Computed values

With PBEsol, we obtain for GaSb a volume per atom of 28.5 A^3/atom. With PBE+D3, we obtain for the (11-20) surface of Al3PAs2 (space group P3m1) (7.9 Å film) a calculated E<sub>g</sub>^dir of 1.395 eV. With WC, we obtain for the (010) surface of WMo3 (space group Cmmm) (6.7 Å film) (remark: doubtful) a D(E) averaged from about 0.2 eV below to about 0.2 eV above E<sub>F</sub> of 0.871 states/eV per atom. With LDA, we obtain for a (110) film of AlAs (about 12 Å thick, with Sb for the outermost As) an EA of 4.30 eV. Calculations on a neutral S interstitial in Mo2S3Te (space group P3m1) (24-atom cell, from the pure elements) with SevenNet-l3i5+D3(BJ) (machine-learned potential) yield a defect formation enthalpy ΔH<sub>f</sub> of 0.66 eV. Calculations on the (010) surface of Si2GeN4 (space group P21/m) (4.4 Å film) with PBEsol yield a calculated band gap E<sub>g</sub> of 0.72 eV. Experimentally, ZrO2 (tetragonal, P42/nmc) has a smallest direct gap of 5.87 eV (film, nanostructure, 5 nm layers in Al2O3 nanolaminate, Al2O3 absorption subtracted, optical transmission and reflection). Calculations on the (100) ZrO<sub>2</sub> surface (space group P4<sub>2</sub>/nmc, tetragonal) (3.6 Å slab) with RPBE yield a calculated E<sub>g</sub>^dir of 3.539 eV. Calculations on an In<sub>Ge</sub> center (site 1 of 3) in Ge<sub>3</sub>Si<sub>3</sub>N<sub>8</sub> (space group Cc, monoclinic) (substituted fraction x = 1/6) with r2SCAN (remark: doubtful) yield a total spin moment per cell of 0.494 μ_B and a largest local spin magnetic moment μ<sub>spin</sub> of 0.175 μ_B. With MACE-MPA-0 (machine-learned potential), we obtain for V<sub>2</sub>HfTa<sub>2</sub>C<sub>5</sub> (space group Imm2, orthorhombic) a B<sub>0</sub> of 309 GPa. Calculations on a Cd<sub>Ga</sub> center in InGaSe<sub>2</sub> (space group P-6m2, hexagonal) (substituted fraction x = 1/8) with r2SCAN+rVV10 (remark: doubtful: the moment doesn't fit the electron count, so bands are partly filled on this k-mesh) yield a calculated largest spacing between adjacent energy levels near the Fermi level of 0.506 eV and a calculated E<sub>gap</sub> (HOMO-LUMO) of 0.000 eV. Calculations on the (10-10) GaAl<sub>5</sub>N<sub>6</sub> surface (space group P31m, trigonal) (9.4 Å slab) with HSE06@PBE yield an EA of 2.73 eV. Calculations on a neutral P vacancy in BP (space group P63/mmc) (48-atom cell, P-rich) with r2SCAN+rVV10 yield a defect formation enthalpy ΔH<sub>f</sub> of 6.76 eV. With LDA, we obtain for the (100) surface of WMoN2 (space group Imm2) (7.2 Å film) (remark: doubtful: it includes the strain energy of another functional's geometry) a surface energy of 2.62 J/m2. With PBE, we obtain for BaSrZrSnO<sub>6</sub> (space group I4/mmm, tetragonal) (remark: doubtful: it includes the strain energy of another functional's geometry) a Ba<sub>2</sub>ZrSnO<sub>6</sub>–Sr<sub>2</sub>ZrSnO<sub>6</sub> mixing energy (P4/mmm endmembers as reference) of 2.643 meV atom⁻¹. Calculations on the (11-20) θ-TaN surface (space group P-6m2, hexagonal) (5.9 Å slab) with PBEsol yield a surface energy of 3.39 J/m2. With r2SCAN, we obtain for the (010) surface of CrNb2CN2 (space group Imm2) (4.3 Å film) a net spin moment of 0.46 μB per atom. Calculations on the (11-20) surface of HfTa (space group R-3m) (10.6 Å film) with PET-MAD-S 1.6 (machine-learned potential) yield a surface energy of 2.14 J/m2. Experiment gives Ta3N5 (orthorhombic, Cmcm) an ionisation energy of 6.2 eV (nanostructure, UPS). Calculations on the (010) Ta<sub>3</sub>N<sub>5</sub> surface (space group Cmcm, orthorhombic) (10.2 Å slab) with HSE06@PBE yield an ionization energy of 6.86 eV. Calculations on the (110) surface of WPt (space group P4/mmm) (11.6 Å film) with PBE yield a surface energy of 2.63 J/m2. With r2SCAN+D3(BJ)-ATM, we obtain for a freestanding sheet of Ga<sub>2</sub>TeSe (space group R3m, rhombohedral) (layer number N = 1) (remark: doubtful) an ionization energy of 5.35 eV. With PBEsol, we obtain for AlGaB3N2P3 (space group Cm) (remark: doubtful: the cell and its end members may not have kept one structure) an Al<sub>2</sub>B<sub>3</sub>N<sub>2</sub>P<sub>3</sub>–Ga<sub>2</sub>B<sub>3</sub>N<sub>2</sub>P<sub>3</sub> mixing energy (Cm endmembers as reference) of 32.52 meV atom⁻¹. With PBE, we obtain for the (100) CoPtNi surface (space group Imm2, orthorhombic) (5.3 Å slab) a D(E) averaged from about 0.2 eV below to about 0.2 eV above E<sub>F</sub> of 1.278 states/eV per atom, a spin polarization near the Fermi level of -75.69 % and a largest local spin magnetic moment μ<sub>spin</sub> of 2.067 μ_B. Calculations on an Au<sub>Pt</sub> center in RuIrPtNiAl<sub>4</sub> (space group Pmmm, orthorhombic) (substituted fraction x = 1/4) with r2SCAN yield a ΔE<sub>sub</sub> of 1.80 eV. With r2SCAN, we obtain for a freestanding sheet of BiI3-type VBr<sub>3</sub> (number of layers: 2) a net spin moment of 0.50 μB per atom.